DFT results

triclinic (C16H17ONSe)(C16H17O2N) in P1; r²SCAN+D4; E_f -0.09 eV atom⁻¹
PbZr2O6 in P21/c; r2SCAN; ρ 7.26 g/cc; energy above the lowest-energy combination of other phases 31 meV atom⁻¹; E_coh 6.26 eV atom⁻¹
orthorhombic bismuth iridium selenide (BiIrSe) in Pmn21; r²SCAN+rVV10; magnetic moment 0.00 Bohr magnetons per atom
orthorhombic Rb2In2Te3Se in Fmm2; the study of doping limits (r²SCAN+rVV10, against HSE06's band edges); n-type doping limit (E_CBM − EF) 0.01 eV
Ga6SbIO14F2 in C2/m; r2SCAN; E_f -1.75 eV atom⁻¹
monoclinic La2Ta2O7Cl2 in C2/m; r2SCAN; weighted surface energy of the Wulff shape 0.36 J/m^2; Wulff area ratio A_{hkl}/A_total for the dominant form 49 %; flatness of the Wulff polyhedron 1.44; elongation ratio of the Wulff shape 2.17; sphericity of the Wulff shape 0.74; energy of formation of a 5 nm nanocrystal -3.203 eV atom⁻¹
rhombohedral sodium niobium iodide (Na2NbI6) in R-3; r²SCAN+rVV10 (remark: the magnetic order is undecided); magnetic moment 0.11 Bohr magnetons per atom
Fe2AlB2 in Cmmm, elements: metals; r2SCAN; minimum anti-site pair energy 1.98 eV
orthorhombic NiPSe in Pbca; r2SCAN; E_f -0.33 eV atom⁻¹
triclinic La7Mg5Hf3TaO24 in P1, ion: Mn2+; a hybrid's calculation of manganese's light (HSE06 ΔSCF on r²SCAN+U's structure, scaled to measurement); Eem(Mn²⁺) 2.06 eV
trigonal strontium praseodymium oxide (Sr3Pr4O9) in P-3m1; r2SCAN (remark: 4f moments left out); magnetic moment 0.00 Bohr magnetons per atom
ThTaMoO6 in P21/c, neutral Mo vacancy, Mo-rich; r²SCAN+U+rVV10; ΔEf 3.95 eV
monoclinic NaAgGeSeS2 in Cc; HSE06; computed energy band gap 2.29 eV
monoclinic Ca3La2Te2O12 (11-1) surface in P21/c; r2SCAN (remark: perhaps lowered by a distortion); surface energy γ 0.99 J/m^2
3R-InSe; r²SCAN+rVV10; shear modulus 16 GPa; Young modulus 40 GPa
tetragonal gallium protactinium selenide (GaPaSe4) in P4/nbm; r2SCAN; E_f -1.11 eV atom⁻¹
orthorhombic calcium lanthanum germanide (Ca5La4Ge10) in Amm2; r2SCAN; E_f -0.80 eV atom⁻¹
orthorhombic WSeS in Pnnm; vdW-DF3-opt2; area-normalized exfoliation energy 23.5 meV Å⁻²
SnSe2 in I-42d; r²SCAN+rVV10; V/N 30.5 Å^3/atom [experiment: SnSe2 (P-3m1): volume = 25.74 Å³/atom (diffraction)]
rhombohedral Ag in R-3m; r²SCAN+rVV10; bulk modulus 113 GPa [experiment: Ag (Fm-3m): bulk modulus = 101 GPa]
KB5C in P4mm, (101) surface; r2SCAN (remark: may be polar); surface energy γ 2.24 J/m^2
rhombohedral Sr4Mg2WTeO12 in R-3; r²SCAN+rVV10; magnetic moment 0.00 Bohr magnetons per atom
hexagonal Ti16B31C in P-6m2; r2SCAN; E_f -1.08 eV atom⁻¹
orthorhombic Ba10CuB5N12 in Imma; HSE06 with spin-orbit coupling; SOC-induced band gap narrowing (HSE06) 0.01 eV
rhombohedral thallium titanium oxide (Tl6Ti2O7) in R-3; DD-r²SCANH with spin-orbit coupling; computed energy band gap 3.13 eV
hexagonal radium tin oxide (RaSnO3) in P63/mmc; HSE06; computed energy band gap 2.78 eV
CsAlTe2 in C2/c; r²SCAN+rVV10; computed energy band gap 2.36 eV
monoclinic indium niobium molybdenum oxide (In4Nb7Mo5O24) in Pm; r2SCAN; ρ 5.44 g/cc; E_coh 5.95 eV atom⁻¹; Fermi-level density of states 0.113 per eV per atom
Ba3MgSi2O8 in P-3m1; DD-RSH-CAM with spin-orbit coupling; computed difference between the lowest direct and fundamental band gaps (E_dir − Eg) in DD-RSH-CAM 0.18 eV
rhombohedral CsSc15In14Hf6Se42 in R-3; r²SCAN+rVV10; V/N 27.6 Å^3/atom
monoclinic Zr24Au10C12PS in P21/m; r2SCAN; V/N 16.8 Å^3/atom
orthorhombic iron nickel phosphide (Fe3NiP3) in Pnma; r2SCAN; largest atomic magnetic moment 1.70 μ_B; μ0M 0.00 T; magnitude of the spin polarization at the Fermi level 0.00 %; min(E_non-FM) − EFM -62 meV per magnetic atom